CuNO₃ (space group R-3c, rhombohedral); PBEsol+U (remark: doubtful); hole mass (harmonic mean over directions): 2.754 m_e
Al₃P₂Sb (space group P-4m2, tetragonal); r2SCAN0; calculated smallest direct gap: 2.091 eV
KLaTi2O6 (space group C2/m); PBEsol+U; electron effective mass: 0.98 electron masses
ordered Cd₀.₄Hg₀.₆Te (space group R3m, rhombohedral), -3% biaxial strain in the (0001) plane; PBEsol; volume: 33.2 Å³ per atom
MgSc₂SiO₆ (space group R-3, rhombohedral); r2SCAN (remark: doubtful); hole mass (harmonic mean over directions): 2.356 m_e
CsPtH₂ (space group Cmcm, orthorhombic); r2SCAN; lowest optical phonon at the zone centre (negative if imaginary): 19.32 cm⁻¹
Nb₂SiP (space group P4mm, tetragonal); r2SCAN+D3(BJ)-ATM; resistivity times mean free path, ρλ (in the basal plane): 10.41 10⁻¹⁶ Ω m²; resistivity times mean free path, ρλ (along c): 44.03 10⁻¹⁶ Ω m²
YIn₃ (space group I4/mmm, tetragonal); PBEsol; density of states within about 0.2 eV of the Fermi level: 0.530 states/eV per atom; mean Fermi velocity: 7.253 10⁵ m/s; Drude plasma energy (mean over directions): 5.793 eV; Drude plasma energy (in the basal plane): 5.622 eV; Drude plasma energy (along c): 6.122 eV; resistivity times mean free path, ρλ (mean over directions): 11.37 10⁻¹⁶ Ω m²
ordered Sn₀.₇₅Si₀.₂₅S₂ (space group P-4, tetragonal); PET-OMAD-S (machine-learned potential); transverse speed of sound in a polycrystal: 1.885 km/s; elastic Debye temperature: 209.9 K
ordered K₁.₅Na₀.₅Mo₀.₅W₀.₅O₄ (space group P3m1, trigonal); HSE06+BSE; binding energy of the lowest direct exciton: 3.230 eV; energy of the lowest bright exciton: 4.154 eV; refractive index at 589 nm with excitons: 1.731
Al₃PO₇ (space group R3m, rhombohedral); LDA; volume: 9.9 Å³ per atom
zinc blende GaAs (space group F-43m, cubic), +2.25% shear strain between [001] and [110]; AM05 (remark: without LO-TO splitting); highest zone-center phonon: 269 cm⁻¹; vs expt.: unstrained GaAs (F-43m): highest zone-centre phonon = 268.2 cm⁻¹ (far-infrared ellipsometry)
ordered ScAl₀.₅In₁.₅Se₃ (space group Cm, monoclinic); MACE-MPA-0 (machine-learned potential); shear modulus (Hill average): 17.82 GPa; Young's modulus (Hill average): 45.80 GPa; highest zone-centre vibration of the computed cell: 260.1 cm⁻¹; energy of mixing from ScInSe2 and AlInSe2 in the R3m structure: 17.07 meV/atom; Poisson's ratio (Hill average): 0.285; longitudinal speed of sound in a polycrystal: 3.410 km/s
MgSc₂In (space group P4/mmm, tetragonal); PBEsol; volume: 21.8 Å³ per atom
HfRhNiCu (space group Pmmm, orthorhombic); r2SCAN; lattice constant a: 3.596 Å; lattice constant b: 3.886 Å; lattice constant c: 3.952 Å; density: 12.14 g/cm³; mean distance to the nearest neighbour: 2.647 Å; shortest distance from Cu to its first shell of neighbours: 2.647 Å
Sr₈RuIr₃ (space group Pm-3m, cubic), -1% uniaxial strain along [111]; PBEsol; volume: 30.1 Å³ per atom
Pd₃FeZn₂ (space group P4/mmm, tetragonal); HSE06; volume: 14.3 Å³ per atom
Sr₂SiF₈ (space group C2/m, monoclinic), +2% uniaxial strain along [001]; r2SCAN (remark: without LO-TO splitting); highest zone-center phonon: 804 cm⁻¹
MgCu₂Ga (space group P4/mmm, tetragonal); SevenNet-l3i5 (machine-learned potential) (remark: doubtful: it relaxed to a cell whose proportions differ from the given one's by over 8%); volume: 14.2 Å³ per atom
RbKMgH₄ (space group I4mm, tetragonal); PBEsol+D4; volume: 15.8 Å³ per atom
Nb₄VW₃Al₄ (space group P2/m, monoclinic); PBEsol; formation energy: -0.12 eV per atom
NaInGeO₄ (space group I-4, tetragonal); r2SCAN; lowest optical phonon at the zone centre (negative if imaginary): 132.9 cm⁻¹; mean electronic relative permittivity: 2.892; long-wavelength refractive index (mean over directions): 1.701; birefringence (extraordinary less ordinary index): 0.068
MgCd₃OTe₃ (space group Pm, monoclinic); PBEsol; formation energy: -0.58 eV per atom
WTiSiGe₃ (space group Cm, monoclinic); LAK; density of states within about 0.2 eV of the Fermi level: 0.302 states/eV per atom